1. Fe3W (No. 71): DFT (r2SCAN) average interband ε₂ between 800 and 2500 nm 36
2. Sc2Rh5Ge (Pbam): DFT (r2SCAN) imaginary part of the interband dielectric function at 0.5 eV 92, imaginary part of the interband dielectric function at 0.75 eV 58, imaginary part of the interband dielectric function at 1 eV 36, imaginary part of the interband dielectric function at 1.25 eV 18, imaginary part of the interband dielectric function at 1.5 eV 17, imaginary part of the interband dielectric function at 2 eV 24
3. Ag3Bi (No. 194): DFT (r2SCAN) unscreened Drude plasma energy 5.24 eV, smallest principal value of unscreened ħω_p 5.14 eV, ħω of the lowest plasmon 10.53 eV, −ε′/ε″ (633 nm) 0.52, solar absorptance of an opaque sample 31 %, daylight transmittance of a 10 nm film 26 %
4. AuHfN (R-3m): hybrid DFT (HSE06) calculated lowest direct bandgap 0.73 eV, bandgap calculated with spin–orbit coupling (SOC) 0.00 eV
5. Au3O6Sc (No. 2): DFT (r2SCAN) electron effective mass m* 2.20 m₀
6. Br8K2NpSr (No. 10): r2SCAN+rVV10 electron effective mass m* 19.00 m₀
7. Hf2Cu2Al3 (Cmcm): DFT (r2SCAN) bandgap calculated with spin–orbit coupling (SOC) 0.00 eV
8. Ag6F12Sc (No. 148): DFT (r2SCAN) D(EF) 0.35 per eV per atom
9. C16H13FO2S (No. 2): r2SCAN+rVV10 electron mass 8° off the a-axis 5.8 m₀, electron effective mass at 11° from [1−1−1] 36 m₀, effective electron mass at 22° to the b* axis 40 m₀
10. ErK4S8Tb3 (No. 166): r2SCAN+rVV10 shifted to the HSE06 gap (remark: 4f levels left out) direct absorption edge (α = 1 μm⁻¹) 3.86 eV, calculated onset energy in excess of the band gap Eg 0.66 eV, direct absorption edge (α = 10 μm⁻¹) 3.96 eV, 589 nm absorption coefficient due to k-conserving transitions 0.00 per μm, ideal PCE at 0.5 μm absorber thickness (direct transitions only) 0.2 %
11. CsFK2Te (No. 123): r2SCAN+rVV10 electron effective mass for density of states calculations 0.34 m₀, CB effective density of states at 300 K 4.9e+18 per cm³, CB1–CB2 separation 0.31 eV, hole effective mass mh* 1.1 m₀, hole density-of-states effective mass 2.5 m₀, Nv at 300 K 9.7e+19 per cm³
12. NbTe2 (R3m): r2SCAN+rVV10 V/N 27.6 Å3/atom [expt.: NbTe2 (C2/m): volume 26.20 Å³/atom (diffraction)]
13. Co2MgNiO6 (No. 2): r2SCAN+U shifted to the HSE06 gap n(0) 2.51, ε_inf 6.29, real refractive index (589 nm) 3.09, zero-frequency electronic birefringence Δn(0) 0.587, birefringence at a wavelength of 589 nm 1.417, direct absorption edge (α = 1 μm⁻¹) 2.11 eV
14. Sr2Pt3ZnAs4 (P-4m2): DFT (r2SCAN) imaginary part of the interband dielectric function at 3 eV 9.3, imaginary part of the interband dielectric function at 5 eV 8.4
15. In3RhSc8 (No. 186): DFT (r2SCAN) imaginary part of the interband dielectric function at 0.5 eV 54, imaginary part of the interband dielectric function at 0.75 eV 37, imaginary part of the interband dielectric function at 1 eV 32, imaginary part of the interband dielectric function at 1.25 eV 39, imaginary part of the interband dielectric function at 1.5 eV 27, imaginary part of the interband dielectric function at 2 eV 19
16. RbTl2VCl6 (R-3): hybrid DFT (HSE06) calculated E_gap 2.81 eV
17. CeCu3F12Rb2 (No. 166): r2SCAN+U average net Bader charge per Rb atom 0.94 e, average net Bader charge per Ce atom 2.63 e, average net Bader charge per Cu atom 1.45 e, average net Bader charge per F atom -0.74 e
18. NiPu (No. 63): DFT (r2SCAN) average net Bader charge per Pu atom 0.91 e, average net Bader charge per Ni atom -0.91 e
19. Co5Ni7 (No. 65): DFT (r2SCAN) bulk resistivity times mean free path along the axis where the product is largest 9.57 ×10⁻¹⁶ Ω m², transport spin polarization Pt 67 %
20. H6LaPd2Rb (No. 15): DFT (r2SCAN) V/N 16.1 Å3/atom
21. In2ZrF6 (P-3m1): r2SCAN shifted to the HSE06 gap calculated onset energy in excess of the band gap Eg 1.09 eV, direct absorption edge (α = 10 μm⁻¹) 2.91 eV, 589 nm absorption coefficient due to k-conserving transitions 0.00 per μm, ideal PCE at 0.5 μm absorber thickness (direct transitions only) 4.1 %
22. C2GaGeTa4 (No. 187): DFT (r2SCAN) unscreened Drude plasma energy 4.58 eV, smallest principal value of unscreened ħω_p 2.85 eV, ħω of the lowest plasmon 21.74 eV, solar absorptance of an opaque sample 43 %, daylight transmittance of a 10 nm film 27 %, width of the photon-energy range with hyperbolic dispersion 0.00 eV
23. Ca2Sb (P4/nmm): r2SCAN+rVV10 reflectivity at 450 nm 36 %, reflectivity at 550 nm 33 %, reflectivity at 633 nm 31 %, reflectivity at 650 nm 30 %
24. Cr5S8Sr (No. 8): DFT (r2SCAN) saturation magnetic polarisation Js 0.18 T, spin polarization of the density of states at the Fermi level 96 %